Computed values

When the HfSi(210) surface reaction SiBr2CH3* → SiBrCH3* + Br* (Si-terminated slab, cell edges b < c < a) is calculated with harmonic transition-state theory on optB88-vdW//rev-vdW-DF2 (remark: the same calculation in rev-vdW-DF2 missed its lab check on barriers), the log10(k_1/s⁻¹), forward step, T = 200 °C is 12.2, the log10(k_1/s⁻¹), forward step, T = 300 °C is 12.3, the log10(k_1/s⁻¹), forward step, T = 400 °C is 12.4 and the log₁₀(k_−1/s⁻¹), reverse step, per site with θ = 1 for each reacting adsorbate, T = 300 °C is 10.4.
We ran HSE06 on r2SCAN geometries on a Zn atom (bonded to 4 O; 3.35 Å from the defect) at an O vacancy holding one H (charge -1; as H on metal; the missing O was bonded to 4 Zn; nearest metals Zn at 1.4 Å, Zn at 1.6 Å, Zn at 1.8 Å, Zn at 2.2 Å and Zn at 3.6 Å) in amorphous Ga-Zn mixed oxide with a molar Ga-to-Zn ratio of 1:5 (remark: such values missed their lab check; a learned potential made the glass; metals trap two of the electrons, and in HSE06 such forms are almost never as stable as charge +1) and found that its zinc-67 quadrupolar coupling C_Q is 31.2 MHz.
When the reaction [CH3O3S]* + Hf(NMe2)4 → NMe2* + [CH3O3S]Hf(NMe2)3* (Hf(NMe2)4 = tetrakis(dimethylamido)hafnium) at a full inhibitor layer of methanesulfonic acid (bound by MeSO3H → CH3SO3* + ½ H2; 6.1 per nm²), less one molecule per cell, on clean W(110) (lateral cell area: 1.48 nm²) is calculated with r2SCAN+rVV10 (remark: an unconfirmed saddle), the reacting Hf–O bond distance at the saddle point is 3.72 Å, the reacting Hf–N bond distance at the saddle point is 2.82 Å, the reacting N–W bond distance at the saddle point is 3.50 Å and the reacting O–W bond distance at the saddle point is 2.20 Å.
When an interstitial N2 molecule in amorphous In-Ga-Zn oxide (In:Ga:Zn = 2:2:1) (E_F = E_CBM, with respect to N2(g), site bordering a void, geometry at charge 0: N2 molecule, both N atoms without metal bonds) is calculated with HSE06 hybrid DFT (remark: a learned potential made the glass; not checked against measurements; without dispersion; one site in one model), the ΔE_f (charge 0) is 1.49 eV.
When Sc on Al's site at the intrinsic stacking fault on (111) in AlP (space group F-43m) (charge 0, relative to its site in the bulk) is calculated with PBEsol on rescaled r2SCAN geometries (VASP) (remark: not checked against measurements), the site energy at 0.4 Å from the fault center toward the cation face (hexagonal stacking) is -0.071 eV and the site energy E_site in hexagonal (ABA) stacking at a distance of 2.8 Å from the central plane of the fault in the anion-face direction is -0.028 eV.
We ran r2SCAN meta-GGA on O vacancy with 2 added H atoms near the amorphous Al2O3/amorphous InGaZn4O7 interface (z = 5.2 Å into amorphous Al2O3, with z = 0 at interface 1) (remark: one site in one model; a nearby site is lower; a lower state of another sort isn't counted; includes a wider rearrangement of the stack; a lower structure may be missing; not checked against measurements) and found that its total binding energy with respect to 2 isolated H atoms (positive = stable), with the charge state held at +2 is 4.55 eV.
When one Mo atom on free-standing monolayer 1H-MoSe2 with one Mo vacancy (at its most stable site) is calculated with r2SCAN+rVV10, the distance from the sheet's mid-plane is 0.00 Å, the Mo Bader charge is 1.08 e, the Hirshfeld moment on Mo is 0.00 Bohr magnetons, the N↑ − N↓ is 0 Bohr magnetons and the shortest Mo–Se interatomic distance is 2.53 Å.
We ran DFT (PBEsol) on germanium-doped wurtzite AlN (12.5% of the cation sites) with 4.17% compensating cation vacancies (fully relaxed, single Al40Ge6N48 SQS, single domain) (remark: not checked against measurements) and found that its elastic constant C11 is 345 GPa, its elastic constant C12 is 122 GPa, its elastic constant C13 is 96 GPa, its elastic constant C33 is 325 GPa and its elastic constant C44 is 101 GPa.
When the gas-phase reaction ZnH(CF3) → Zn + CHF3 is calculated with PBE0-D3(BJ) (remark: not checked against measurements), the ΔrH(298 K) is -44.4 kJ mol⁻¹ and the ΔS of reaction at T = 298 K and p = 1 bar is 107 J/(mol K).
We ran LAK on r2SCAN geometries on an O atom (bonded to 2 In, 1 Ga and 1 Zn; to 1 In and 2 Ga without the defect; 2.39 Å from the defect) at an O vacancy holding one H (charge -1; as H on metal; the missing O was bonded to 1 In and 2 Ga; nearest metals Ga at 1.5 Å, Zn at 1.6 Å, Zn at 2.3 Å, Ga at 2.5 Å and Ga at 3.0 Å) in amorphous InGaZnO4 (a-InGaZnO4) (remark: such values missed their lab check; a learned potential made the glass; metals trap two of the electrons, and in HSE06 such forms are almost never as stable as charge +1) and found that its ¹⁷O quadrupole coupling C_Q (eQV_zz/h) is -3.41 MHz.
We ran CCSD(T)//ωB97X-D3(BJ) on the gas-phase dissociation Ir(CNMe) → Ir + CNMe (CNMe: methyl isocyanide) (remark: not checked against measurements; some of this molecule's thresholds have a large triples correction) and found that its ΔE_diss(0 K) is 2.76 eV.
We ran RPBE//r2SCAN+rVV10 on the etch step (*Ge)2(*SiCl)SiCl + Cl(g) → (*Ge)2SiCl2 + *SiCl• (Cl• breaking the Si-Si dimer bond; Ge in place of two of the site's Si neighbours) on Si(100)(2×1)-Cl, one Cl atop each dimer atom (lateral cell area of 1.18 nm²) (remark: not checked against measurements; without the halogen atom's spin-orbit coupling) and found that its binding energy of the reactant on the surface before reaction (negative if bound) is -0.12 eV.
We ran r2SCAN with semicore states on a Zn atom (bonded to 4 O at 1.94 to 2.11 Å) in non-crystalline In–Ga–Zn oxide with [In]:[Ga]:[Zn] = 5:1:3 (pristine structure from quench run 3) (remark: such values missed their lab check; a learned potential made the glass) and found that its zinc-67 quadrupolar coupling C_Q is 14.5 MHz.
We ran transition-state theory on rev-vdW-DF2//r2SCAN+rVV10 on trimethylaluminium adsorbed on a full inhibitor layer of acetic acid (bound by AcOH + OH* → C2H3O2* + H2O; 5.4 per nm²) on amorphous Al2O3 with 7.2 OH per nm² (1.11 nm² cell) (remark: not checked against measurements; one patch of a glass that a learned potential made; the reference layer relaxed to a lower form; the slab has a lower form; with estimated vibrations) and found that its Arrhenius activation energy E_a,des for desorption of the intact molecule, T = 250 °C is 1.10 eV, its common logarithm of k_des in s⁻¹ for the molecularly adsorbed species leaving intact at 150 °C is 5.9, its common logarithm of k_des in s⁻¹ for the molecularly adsorbed species leaving intact at 250 °C is 8.4 and its common logarithm of k_des in s⁻¹ for the molecularly adsorbed species leaving intact at 350 °C is 10.1.
When a layer of CN adsorbed on the silicon-terminated (021) face of ZrSi2 (indexed with c < a < b) (simulation cell of 0.92 nm² in the surface plane) is calculated with RPBE//rev-vdW-DF2 (remark: not checked against measurements; lies above a mixture of thinner and denser layers in rev-vdW-DF2), the adsorbate formation energy, averaged over all adsorbates at 4.4/nm², with respect to CH4(g), NH3(g) and H2(g) is 2.67 eV and the adsorbate formation energy, averaged over all adsorbates at 6.6/nm², with respect to CH4(g), NH3(g) and H2(g) is 2.87 eV.
We ran r2SCAN + Boltzmann transport with a constant mean free path on Zr5Sb3As (space group #193) (relaxed using the r2SCAN functional) (remark: this method missed its lab check) and found that its apparent carrier density 1/(e·abs(⟨R_H⟩)) at 295 K is 1.90 ×10²² cm⁻³ and its μ_Hall/ℓ (T = 295 K, MFP ℓ in nm) is 1.83 cm² V⁻¹ s⁻¹.
When atomic site-swapping disorder in pentatungsten trisilicide (space group #140) (S_LRO = 0.76, versus 1 for the ordered crystal and 0 for random site occupancy) is calculated with DFT (PBEsol), the typical Si–Si nearest-neighbor distance is 2.52 Å, the typical separation of Si from its nearest W neighbour is 2.51 Å and the typical W–W nearest-neighbor distance is 2.66 Å.
As measured, ScRh3 (Pm-3m) has a = 3.903 Å (polycrystal). When L12 ScRh3 is calculated with r2SCAN meta-GGA, the lattice parameter a is 3.897 Å.
We ran RPBE//rev-vdW-DF2 on CH3CCH3 adsorbed on Si-terminated C54-TiSi2(111) (remark: the same calculation in rev-vdW-DF2 missed its lab check) and found that its formation energy referenced to gas-phase CH4 and H2 is 3.32 eV.
When the gas-phase dissociative ionization e⁻ + YCp → Y + Cp⁺ + 2 e⁻ is calculated with ωB97M-V//ωB97X-D3(BJ) (remark: not checked against measurements; a ground state's spin is unsure; an atom's spin-orbit lowering may be too small), the thermodynamic threshold energy at 0 K is 12.37 eV.
We ran HSE06 hybrid DFT on near-interfacial O_i defect in an a-HfO2/a-InGaZn4O7 stack (0.5 Å into the amorphous InGaZn4O7 from interface 1, bonded to 1 Ga + 1 Hf + 1 O at charge 0, bonded to 1 Ga + 1 Hf + 2 Zn at charge -2) (remark: one site in one model; shallow levels aren't counted) and found that its stable charge state at the VBM of amorphous InGaZn4O7 is 0.00 e and its most stable charge state when E_F lies at the CBM of a-InGaZn4O7 is -2 e.
When a silicon dopant on a nitrogen site (Si(N)) in wurtzite gallium mononitride (N_defect = 1e20 cm^-3, charge state -1, free-carrier scattering omitted) is calculated with r2SCAN + T-matrix and Boltzmann transport (remark: this method missed its lab check on dopants that give free carriers; the defect's scattering is probably a little low; the change in the bonds probably reaches beyond the atoms calculated), the phonon thermal conductivity normal to the c-axis at 300 K is 129 W/mK and the c-axis lattice thermal conductivity κ_L at 300 K is 132 W/mK.
When reacted Nb(NtBu)(NEt2)3 (turned into C16H41N4Nb (with H2 from the slab, on O)) on α-cristobalite SiO2(101) with 4.9 single silanols per nm² (coverage 0.61 per nm²) is calculated with r2SCAN on r2SCAN+rVV10 geometries (remark: other products may be lower), the E_vac(with adsorbate) − E_vac(without adsorbate) is -1.30 eV.
We ran HISS on a near-interface dangling-bond defect on a Si atom bonded to three O atoms, in SiO2 on (001) silicon (model 2) (2.6 Å into the amorphous SiO2 from interface 1, total charge 0, reaction: Si-H + HCl → Si-Cl + H2) (remark: one path at one site in one model; not checked against measurements) and found that its E_rel of the initial state (ref. charge-neutral passivated site alone and free HCl) is 0.13 eV, its saddle-point energy measured from the neutral passivated site and a gas-phase HCl molecule at infinite separation is 2.19 eV, its final-state energy relative to the isolated neutral passivated site and gas-phase HCl is -0.31 eV and its reaction energy ΔE_r with non-interacting reactants and non-interacting products is -0.34 eV.